Calculated properties

RPBE predicts that KAgAlF5 (Pmmm) has an ω_max(Γ) of the simulation cell of 595.9 cm^-1. optB88-vdW gives Fe2CoPd (Pmma) a total magnetic moment per atom of 1.92 Bohr magnetons per atom. DFT-PBE predicts that the zinc-blende InBi (110) surface (11.9 Å thick film) (remark: doubtful) has a mean density of states in a window of roughly ±0.2 eV centred on EF of 0.037 states/eV per atom. DFT (LDA) gives a 2D sheet of Ga2TeSe (P3m1) (1-layer) a calculated minimum direct band gap of 1.224 eV. As measured, GaTe0.5Se0.5 (alloy, monoclinic, C2/m) has a band gap of 1.8 eV (nanostructure, photoluminescence). DFT-PBE gives scheelite-type PbWO4 an E_form of -2.01 eV/atom. In the lab, it shows a formation enthalpy of -1122 kJ/mol, or -1.938 eV/atom (298 K). PET-MAD-S 1.6 (machine-learned potential) gives NbWO4 (Cmmm) an incompressibility of 254 GPa. DFT-PBE predicts that ScInGa2Al4O12 (P1) has a directionally averaged hole effective mass (harmonic mean) of 4.410 m₀. SevenNet-l3i5 (machine-learned potential) predicts that the FeB-type LaSi (001) surface (5.9 Å thick film) has a surface energy of 0.75 J/m2. DFT (LDA) gives Ta substituting for V in D022 VAl3 (I4/mmm) (11.1% Ta) a mean density of states in a window of roughly ±0.4 eV centred on EF of 0.288 states/eV per atom. DFT-PBE predicts that the Mg3Zn2O5 (010) surface (Immm) (4.3 Å thick film) has a conduction band minimum below the vacuum level of 2.94 eV. DFT (LDA) predicts that the InAlSb2 (11-20) surface (R3m) (11.4 Å thick film) (remark: doubtful: it includes the strain energy of another functional's geometry) has a surface energy of 0.58 J/m2. DFT (LDA) gives the CdZn4Se5 (100) surface (I-4m2) (6.2 Å thick film) a conduction band minimum below the vacuum level of 4.14 eV. DFT-PBEsol gives a (001) film of PtAs2 (about 11 Å thick, with Sb for the outermost As) a mean density of states in a window of roughly ±0.2 eV centred on EF of 0.445 states/eV per atom. DFT (r2SCAN) gives Li2MgAg4Cd (C2/m) a mean density of states in a window of roughly ±0.4 eV centred on EF of 0.299 states/eV per atom. rev-vdW-DF2 predicts that PtGe4 (P4/nbm) has an E_form of -0.10 eV/atom. SevenNet-l3i5 (machine-learned potential) gives a neutral aluminum monovacancy (VAl) (next to 6 Al and 8 Ru) in Ru5CuAl6 (Cmmm) (relative to the pure elements, supercell of 24 atoms) a defect formation enthalpy ΔHf of 4.33 eV. spline MEAM (force field) gives the omega-Ti (0001) surface (7.5 Å thick film) a surface energy of 1.98 J/m2. Experimentally, Ti (P63/mmc) has a mean surface energy of 1.7 J/m². DFT-PBE predicts that the PtPd (100) surface (C2/m) (13.7 Å thick film) has a mean density of states in a window of roughly ±0.2 eV centred on EF of 2.151 states/eV per atom. MEAM (force field) gives the (110) surface of AlN (Fm-3m) (10.0 Å film) a surface energy of 2.70 J/m2. MACE-MPA-0+D3(BJ) (machine-learned potential) predicts that GaInO3 (R-3) has a mean atomic volume of 11.3 Å^3/atom. When GaInO3 (P63/mmc) is measured, the volume is 11.42 Å³/atom (diffraction). DFT-PBEsol gives the TiSiC2 (11-20) surface (P3m1) (9.7 Å thick film) a calculated band gap of 0.96 eV. PBE+D3(BJ) predicts that Sn2S3Se (C2/m) (remark: doubtful) has a directionally averaged hole effective mass (harmonic mean) of 0.426 m₀. DFT-PBE predicts that the layered α-LiAlO2 (11-20) surface (8.4 Å thick film) has a valence band maximum below the vacuum level of 5.93 eV. HSE06@PBE gives the ZrSi3O8 (010) surface (Cmmm) (9.5 Å thick film) a valence band maximum below the vacuum level of 7.99 eV. DFT-PBE predicts that ilmenite-type ZnSnO3 (R-3) has a mean atomic volume of 11.8 Å^3/atom. DFT-PBEsol predicts that Zr4C3N (Pm-3m) has a mean atomic volume of 12.5 Å^3/atom. DFT-PBE predicts that Sn3Ge4C (P-43m) (remark: doubtful: it includes the strain energy of another functional's geometry) has an enthalpy of mixing ΔH_mix from the P-43m end members Sn3C5 and Sn3Ge5 of 146.3 meV/atom. HSE06@PBE gives the Al3PAsSb (010) surface (Cm) (6.1 Å thick film) a conduction band minimum below the vacuum level of 4.90 eV. RPBE gives Mg2ZnO3 (P21/m) a mean atomic volume of 10.1 Å^3/atom. HSE06@PBE gives the RbBSe3 (001) surface (P21/c) (5.9 Å thick film) a calculated minimum direct band gap of 2.599 eV. DFT-PBE gives the K2NiF4-type Cs2CdCl4 (100) surface (5.4 Å thick film) an average distance from each atom to its closest neighbor of 2.830 angstrom, a vertical distance between the film's topmost and bottommost nuclei of 4.180 angstrom and a closest atom–atom distance of 2.548 angstrom. DFT-PBEsol predicts that the NiAg3 (110) surface (P4/mmm) (6.0 Å thick film) has a WF of 4.61 eV.